## Cu2MoO4 (001) (Fddd), Cu-terminated, with 2 O beneath, from the bulk band edges
DFT-HSE06 results
ionization potential: 6.0 eV

## Hf3ZrO8 (I-42m), interstitial Hf
DFT-HSE06 results
remark: further charges may be stable
(2+/4+) CTL above the VBM: 4.07 eV
(2+/4+) CTL below the CBM: 2.10 eV
(+/2+) CTL above the VBM: 4.70 eV
(+/2+) CTL below the CBM: 1.47 eV
(0/+) CTL above the VBM: 4.72 eV
donor ionization energy (0/+): 1.45 eV

## TbPS4 (101) (I4_1/acd), terminated by 3 S, with Tb2S2 beneath
DFT-r2SCAN results
remark: 4f levels left out
direction-averaged surface stress (tensile positive): 0.1 N/m

## C-type Y2O3, N replacing O complexed with Al replacing Y
DFT-r2SCAN results
minimum energy found with respect to the nearest pair for charge -1 and defect–defect distance 4.0 Å: 0.26 eV
minimum energy found with respect to the nearest pair for charge -1 and defect–defect distance 4.22 Å: 0.21 eV
minimum energy found with respect to the nearest pair for charge -1 and defect–defect distance 4.47 Å: 0.22 eV
minimum energy found with respect to the nearest pair for charge -1 and defect–defect distance 4.49 Å: 0.22 eV
minimum energy found with respect to the nearest pair for charge -1 and defect–defect distance 4.5 Å: 0.25 eV
minimum energy found with respect to the nearest pair for charge -1 and defect–defect distance 4.51 Å: 0.22 eV

## BaSb2O6 (P-31m)
DFT-r2SCAN results
mean atomic volume: 16 Å³ per atom
experimental value: volume 15.59 Å³/atom (294 K, diffraction)

## A15 Mo3Ir (100), terminated by half a plane of Mo, with Mo2Ir beneath
DFT-r2SCAN results
displacement of surface molybdenum atoms away from the middle of the slab: -0.19 Å

## Cs2KFeF6 (Fm-3m), (100) surface, ending in half a plane of Cs over F
r²SCAN+U results
γ_surf: 0.4 J/m^2

## rutile GeO2 (P4_2/mnm), Ge vacancy complexed with Sb replacing Ge
DFT-HSE06 results
remark: the host may rearrange around Sb_Ge–v_Ge(0); v_Ge(0) can rearrange into a lower defect; the host may rearrange around v_Ge(0); v_Ge can rearrange into a lower defect
binding energy (neutral defects, energy released on pairing): 3.12 eV

## 2H-WSe2, Ta replacing W complexed with N replacing Se
DFT-HSE06 results
binding energy (E_F at the VBM, energy released on pairing): 0.41 eV
binding energy (E_F at midgap, energy released on pairing): -0.31 eV
binding energy (E_F at the CBM, energy released on pairing): -0.44 eV
binding energy (neutral defects, energy released on pairing): 0.41 eV

## Ag2HgGeS4 (Pc), F on S's site, site 2a at 0.37 0.33 0.27, in the growth that favours it most
r²SCAN with HSE06 band edges results
E_form (E_F at midgap): 0.40 eV

## BaCuO2 (Cmcm), (111) surface, ending in half a plane of Cu over O, from the bulk band edges
DFT-r2SCAN results
electron affinity: 3.5 eV

## CuPt-ordered Ga2AsP (R3m), neutral Ga vacancy, site 3a at 0 0 0, Ga-rich
DFT-r2SCAN results
formation energy without structural relaxation: 4.25 eV